Calculated properties

alpha-SnS (110) surface, 7.6 Å film by DFT-PBE -> average nearest-neighbor distance 2.597 Å, slab thickness between the outermost nuclei 6.481 Å, closest atom–atom distance 2.547 Å
InAl₄N₅ (C2/m, No. 12) by mBJ -> calculated band gap 4.08 eV; vs expt.: Al0.8In0.2N (alloy, P63mc): band gap 4.24 eV (film, along c, 300 K, spectroscopic ellipsometry)
B1 LiF (110) surface, 10.1 Å film by DFT-PBE -> calculated minimum vertical band gap 6.093 eV; vs expt.: bulk LiF (NaCl structure, Fm-3m): band gap 13.6 eV
C54 TiSi2 (Fddd), (001) surface, 4.3 Å film by MS2 (remark: doubtful: it includes the strain energy of another functional's geometry) -> surface energy γ 2.02 J m-2
Ni₂Cu₃ (101̄1) surface (R3̄m, No. 166), 4.4 Å film by DFT-PBE -> total magnetic moment per atom 0.18 μB/atom
MgCdZnS2O (Cmc21) by SevenNet-l3i5 (machine-learned potential) -> enthalpy of formation -1.16 eV atom⁻¹
InSn (110) surface (P4/mmm, No. 123), 7.0 Å film by DFT-PBE -> calculated band gap 0.00 eV; vs expt.: bulk InSn (phase not stated): band gap 0 eV (a metal, no gap)
AlGa₂BP₄ (P4̄2m, No. 111) by DFT (LDA) -> Voigt–Reuss–Hill shear modulus 62.81 GPa, VRH-averaged elastic modulus E 157.4 GPa, excess enthalpy over a mechanical mixture of P4̄3m AlGa₃P₄ and P4̄3m AlB₃P₄ 56.66 meV atom⁻¹